{"compound": "double perovskite Ba2ScSbO6", "system": "+0.75% biaxial strain in the (001) plane", "method": "DFT-HSE06", "calculated direct gap Eg,dir [eV]": 5.261, "experiment": "unstrained Ba2ScSbO6 (Fm-3m): band gap 4.2 eV (powder, diffuse reflectance)"}
{"compound": "Li2PbCl4", "space_group": "C2/m", "method": "LAK", "calculated direct gap Eg,dir [eV]": 4.642}
{"compound": "RbMgAuSe2", "space_group": "Cmme", "system": "on the lattice of RbMgAuTe2", "method": "DFT-HSE06", "calculated direct gap Eg,dir [eV]": 2.715}
{"compound": "BiSbTe2S", "space_group": "P2/m", "method": "DFT (LDA)", "remark": "doubtful: the gap is so narrow that the bands may be crossed or inverted", "calculated direct gap Eg,dir [eV]": 0.102}
{"compound": "cubic indium monophosphide", "space_group": "F-43m", "method": "DFT (LDA)", "calculated direct gap Eg,dir [eV]": 0.364, "experiment": "band gap 1.35 eV (cubic (-43m))"}
{"compound": "BeMg3S3Se", "space_group": "R3m", "method": "revM06", "calculated direct gap Eg,dir [eV]": 5.290}
{"compound": "ZnAlAsS", "space_group": "R3m", "method": "DFT-HSE06", "calculated direct gap Eg,dir [eV]": 2.284}
{"compound": "CdZnGeO4", "space_group": "Imma", "method": "DFT-r2SCAN", "calculated direct gap Eg,dir [eV]": 1.242}
{"compound": "SbNbO4", "space_group": "Cmc21", "system": "-0.8% biaxial strain in the (001) plane", "method": "DFT-PBEsol", "calculated direct gap Eg,dir [eV]": 2.344, "experiment": "unstrained SbNbO4 (Pna21): band gap 3.1 eV (powder, diffuse reflectance)"}
{"compound": "CuZn2GaTe4", "space_group": "I-42m", "system": "on the lattice of CuCd2GaTe4", "method": "DFT-r2SCAN", "calculated direct gap Eg,dir [eV]": 0.650}
{"compound": "Mg4TaVAs6", "space_group": "Cm", "method": "OFR2", "calculated direct gap Eg,dir [eV]": 0.633}
{"compound": "InAlPAs", "space_group": "Pmm2", "system": "+1.5% uniaxial strain along [001]", "method": "DFT-HSE06", "calculated direct gap Eg,dir [eV]": 1.589, "E_strained − E_unstrained [meV atom⁻¹]": 1.183, "uniaxial stress (tension positive) [GPa]": 1.062}